Computed values

SevenNet-l3i5 (machine-learned potential) gives HfTi3O8 (space group #21) (+0.75% uniaxial strain along [100]) a volume of 12.4 Å³ per atom. WC gives delta3-molybdenum mononitride (+2% uniaxial strain along [0001]) a calculated band gap of 0.00 eV. When unstrained MoN (P63mc) is measured, the band gap is 0 eV (a metal, no gap). DFT-r2SCAN predicts that Co3PbC (space group #221) has a net magnetic moment of 0.63 μB per atom. DFT-PBEsol predicts that 2H-copper gallium oxide (+1.5% biaxial strain in the (0001) plane) has an energy relative to the unstrained cell of 4.372 meV/atom and a mean in-plane stress, positive in tension of 4.220 GPa. DFT-PBE predicts that CuSe (space group P63mc) has a density of 5.660 g/cm³, a mean distance to the nearest neighbour of 2.383 Å, a lattice constant a of 3.812 Å, a lattice constant c of 6.646 Å and a shortest distance from Cu to another atom of 2.383 Å. In the lab, CuSe (klockmannite, P63/mmc) shows a density of 6.122 g/cm³ (298 K, X-ray density). optB88-vdW gives SnGeO2 (space group #36) (at 1.5 GPa) a hole mass (harmonic mean over directions) of 1.319 m_e. revPBE gives LiCaBi (space group F-43m) a hole mass (harmonic mean over directions) of 1.101 m_e. SevenNet-0 (machine-learned potential) gives Gd2AuSb4 (space group #115) an elastic constant C44 of 10.08 GPa, a Poisson's ratio (Hill average) of 0.406, a longitudinal speed of sound in a polycrystal of 3.085 km/s, a transverse speed of sound in a polycrystal of 1.229 km/s and an elastic Debye temperature of 137.9 K.